CsBaFe3F12 (C2/c): calculated and measured properties

Volume. Calculations give 15.91 Å³/atom with r2SCAN+U. In the lab it is 15.68 Å³/atom (130 K, diffraction).